First-principles data

compound; space group; system; method; remark; result; measured
SBr; Aea2; -; rev-vdW-DF2; -; cell volume per atom 28 Å3/atom; volume 30.02 Å³/atom (diffraction)
MgZn3Se4; Pmm2; -; MACE-MPA-0 (machine-learned potential); -; lowest Γ-point phonon frequency excluding acoustic modes (imaginary reported as negative) 54.25 cm^-1; -
CoNi₇SiGe₇; Cm; -; PET-OMat-S (machine-learned potential); -; lowest Γ-point phonon frequency excluding acoustic modes (imaginary reported as negative) 67.12 cm^-1; -
HfW₃Mo₂N₆; P3̄m1; (0001) biaxial strain, ε = -1%; PBEsol; -; "a 2.826 Å; c lattice constant 17.32 Å; crystallographic density D_x 13.94 g/cm³; mean nearest-neighbour distance 2.167 Å; minimum first-shell coordination distance d_min of Hf 2.251 Å; first-shell Hf bond distance (max.) 2.251 Å"; -
ReAsF; P6̄m2; -; rev-vdW-DF2; doubtful; lowest Γ-point phonon frequency excluding acoustic modes (imaginary reported as negative) -293.2 cm^-1; -
Y2MoN2O2; P-6m2; at 2.5 GPa; HSE06; -; maximum atom-resolved spin moment 0.827 μ_B; -
PdCo3; Pm-3m; -; r2SCAN; -; "average DOS within approximately ±0.2 eV of the Fermi level 0.751 states/eV per atom; avg. Fermi velocity v_F 3.630 10⁵ m/s; spin polarization near E_F -63.26 %; maximum atom-resolved spin moment 2.039 μ_B"; -
CrCo2Al; Fm-3m; -; LDA; -; "average DOS within approximately ±0.2 eV of the Fermi level 1.030 states/eV per atom; avg. Fermi velocity v_F 1.219 10⁵ m/s; spin polarization near E_F 98.43 %; maximum atom-resolved spin moment 1.564 μ_B"; -
ordered HgS₀.₅Se₀.₅; Cc; -; HSE06+D3(BJ); doubtful: it includes the strain energy of another functional's geometry; relative energy vs. Pmc21 ordering 2.514 meV/atom; -
Zn2SSe; Pmn21; -0.8% biaxial strain in the (010) plane; vdW-DF-cx; -; cell volume per atom 21 Å3/atom; -
VNbO₄; Cmmm; (001) biaxial strain, ε = +0.5%; PET-OMat-S (machine-learned potential); -; "E(ε) − E(0) 0.505 meV/atom; mean in-plane stress σ_∥ (positive = tensile) 1.403 GPa"; -
Ta₃WVC₅; Imm2; (001) biaxial strain, ε = +1%; PBEsol; -; cell volume per atom 11 Å3/atom; -